{"compound": "rock salt GdN", "method": "r2SCANh", "atomic volume [Å^3/atom]": 15.4, "experiment": "volume = 15.62 Å³/atom (diffraction)"}